spinel tricobalt tetroxide | HSEsol | aggregate shear modulus: 99.3 GPa | polycrystalline Young's modulus E: 263 GPa | ν (polycrystalline): 0.326 | single-crystal elastic constant C11: 348 GPa | single-crystal elastic constant C12: 204 GPa | single-crystal elastic constant C13: 204 GPa; vs experiment: shear modulus 83.7 GPa (polycrystal, 295 K, resonant ultrasound spectroscopy), Young's modulus 219 GPa (polycrystal, 295 K, resonant ultrasound spectroscopy), Poisson's ratio 0.308 (polycrystal, 295 K, resonant ultrasound spectroscopy)
hcp thallium metal | LAK | bulk modulus B0: 20 GPa; vs experiment: bulk modulus 35.9 GPa (300 K)
FeB-type manganese monoboride (space group Pnma) | SCAN | total magnetic moment per atom: 1.03 μB/atom; vs experiment: saturation moment per atom 0.92 μB (10 K, vibrating sample magnetometry)
calcite-type manganese(II) carbonate | DFT (LDA) | bulk modulus B0: 119 GPa; vs experiment: bulk modulus 107 GPa